Simulation summary

| formula | space group | case | method | remark | result | expt. |
|---|---|---|---|---|---|---|
| CoGa2O4 | Imma | - | vdW-DF2 | - | heat of formation -1.67 eV per atom | - |
| A15 AuZr3 | Pm-3n | - | r2SCAN | - | mean atomic volume 20.9 Å³/atom | volume 20.64 Å³/atom (diffraction) |
| rock salt nickelous oxide | - | - | r2SCAN | - | unit cell dimension a 4.163 Å | a = 4.177 Å (rock-salt) |
| Cl3HgTl | Pnma | - | HSEsol | - | calculated minimum direct band gap 3.75 eV | band gap 2.74 eV (single crystal, 292 K, optical absorption edge) |
| A15 AlMo3 | - | - | r2SCAN0 | - | mean atomic volume 14.8 Å³/atom | - |
| Ca3Fe2O12Si3 garnet | - | - | r2SCAN+D4 | - | heat of formation -2.92 eV per atom | formation enthalpy -5769.1 kJ/mol (andradite, 298 K) |
| jamesonite FePb4S14Sb6 | - | - | PBEsol | - | calculated band gap 0.30 eV | - |
| rock salt sodium iodide | - | - | r2SCAN+D3 | - | calculated minimum direct band gap 4.55 eV | band gap 5.86 eV |
| cubic Laves phase yttrium dialuminide | - | - | revTPSS | - | shear modulus (isotropic average) 67.8 GPa; aggregate Young's modulus 161 GPa; isotropic Poisson ratio ν 0.184; elastic constant C11 186 GPa; elastic constant C12 34.2 GPa; elastic constant C13 34.2 GPa | C11 171 GPa |
| Ba3V2O8 | R-3m | - | revTPSS | - | unit cell dimension a 5.778 Å; c lattice constant 21.359 Å | a = 5.773, c = 21.339 Å (diffraction) |
| aluminium triiodide | P2_1/c | - | vdW-DF3-opt2 | - | unit cell dimension a 9.517 Å; lattice parameter b 5.963 Å; c lattice constant 11.792 Å; unit cell parameter beta 107.88 ° | - |
| DyAs | Fm-3m | - | PBE+D3 | - | mean atomic volume 23.7 Å³/atom | volume 24.14 Å³/atom (diffraction) |
| α-elemental tin | Fd-3m | - | r2SCAN0 | - | calculated minimum direct band gap 0.52 eV | band gap 0.0 eV (α, 0 K) |
| AuBe5-type Ni5Zr | F-43m | - | MS2 | - | heat of formation -0.32 eV per atom | formation enthalpy -209.9 kJ/mol (powder, calorimetry) |
| caesium tin iodide | Pnma | - | vdW-DF2 | it relaxed far from the starting structure | mean atomic volume 50.8 Å³/atom | volume 43.59 Å³/atom (300 K, diffraction) |
| diamond-cubic Ge | Fd-3m | - | vdW-DF-cx | - | bulk modulus 67 GPa | bulk modulus 77.2 GPa (diamond, 298 K) |
| cotunnite-type barium dihydride | - | - | optB86b-vdW | - | mean atomic volume 18.0 Å³/atom | volume 18.54 Å³/atom (diffraction) |
| orthorhombic zinc germanium dinitride | Pna2_1 | at the r²SCAN equilibrium geometry | DD-RSH-CAM with spin-orbit coupling | - | calculated band gap 3.75 eV | band gap 3.2 eV (powder, diffuse reflectance at room temperature) |
| β-BiKSe2 | - | - | optB88-vdW | - | unit cell dimension a 4.295 Å; c lattice constant 22.932 Å | a = 4.264, c = 23.029 Å (298 K, synchrotron powder diffraction) |
| cubic zinc monosulfide | - | - | rVV10 | - | heat of formation -0.86 eV per atom | formation enthalpy -206.1 kJ/mol |
| CrBr3 | R-3 | - | r2SCAN+rVV10 | - | calculated minimum direct band gap 2.06 eV | optical gap 1.68 eV (4.2 K, optical absorption) |
| europium | Im-3m | - | HSE06+D3 | in the listed cell's axes, as a mean over any domains of the calculated Cmme structure | elastic constant C11 20.8 GPa; elastic constant C12 10.5 GPa; elastic constant C13 10.5 GPa; elastic constant C33 20.8 GPa; elastic constant C44 17.7 GPa; elastic constant C66 17.7 GPa | - |
| MgCu2-type Zn2Zr | - | - | LAK | - | heat of formation -0.39 eV per atom | formation enthalpy -148 kJ/mol, or -0.512 eV/atom (298 K) |
| tellurobismuthite (dibismuth tritelluride) | - | - | MACE-MPA-0 (a learned potential that was trained on PBE), at its own relaxed structure and not DFT's | - | heat of formation -0.28 eV per atom | formation enthalpy -77.4 kJ/mol, or -0.16 eV/atom (298 K) |